[PBE+D4] Ga [I4̄3d, cubic], -0.5% equibiaxial strain in (111): average DOS within approximately ±0.2 eV of the Fermi level = 0.397 states/eV per atom
[SevenNet-0 (machine-learned potential)] MnFeNi₆ [P4/mmm, tetragonal]: elastic stiffness constant C44 = 76.18 GPa
[PBEsol] NbSe₂, free-standing 2D crystal, biaxial in-plane strain ε = -2.4% (remark: without LO-TO splitting): highest Γ-point phonon frequency = 311 cm^-1
[r2SCAN] hcp Cd [P63/mmc], at 6 GPa: min. optical phonon freq. at Γ (imag. as negative) = 52.40 cm^-1
[PBE] PbHfO₂S [P4/mmm, tetragonal], at p = 12 GPa: calculated E_gap = 1.37 eV
[PET-OMat-S (machine-learned potential)] hcp Ta [P6₃/mmc, hexagonal]: volume = 18.8 Å³ per atom; vs lab value: Ta (P-421m): volume = 18.41 Å³/atom (diffraction)
[PBEsol] Ag₉CuIn₂Sn₄ [Cm, monoclinic]: shortest center-to-vertex distance in the Cu coordination polyhedron = 2.781 Å
[LDA] Ti₅NiGe₃Si₃ [Imm2, orthorhombic]: average DOS within approximately ±0.4 eV of the Fermi level = 0.712 states/eV per atom
[SCAN] NiAs-type CrSb [P63/mmc], spins alternating (0001) planes: average DOS within approximately ±0.4 eV of the Fermi level = 0.315 states/eV per atom, largest single-site spin moment (m_max) = 3.147 Bohr magnetons; vs lab value: CrSb (P63/mmc): ordered moment = 2.7 μB (for Cr, 298 K, neutron diffraction)
[PBEsol] InGaAl₂N₄ [Cm, monoclinic], -1.2% uniaxial strain parallel to [010]: calculated E_gap = 1.80 eV
[PBEsol] Ti₅CN₄ [R3̄m, rhombohedral], -2% equibiaxial strain in (112̄0): average DOS within approximately ±0.2 eV of the Fermi level = 0.365 states/eV per atom, energy difference ΔE with respect to the unstrained lattice = 15.04 meV per atom, mean in-plane stress (negative in compression) = -13.01 GPa
[PBEsol] CsO₃Cl [Pnma, orthorhombic], +3.6% equibiaxial strain in (001): effective mass of electrons = 2.08 m0
[PBE+D3(BJ)] W3MoS2Se6 [Pm], +3% uniaxial strain along [010]: first-shell Mo bond distance (max.) = 2.542 Å, average transverse strain = -0.531 %
[PBE] ordered Ti₀.₅Zr₀.₅N [P6̄m2, hexagonal], +3% equibiaxial strain in (101̄0): calculated E_gap = 0.00 eV
[PBE] CoPtPdMn [Pmmm, orthorhombic]: first-shell Co bond distance (max.) = 2.724 Å
[rVV10] Li4Fe4As3Bi [P4mm], spins ferromagnetic: average DOS within approximately ±0.4 eV of the Fermi level = 0.661 states/eV per atom, spin polarisation in the vicinity of the Fermi level = -28.18 %, largest single-site spin moment (m_max) = 0.399 Bohr magnetons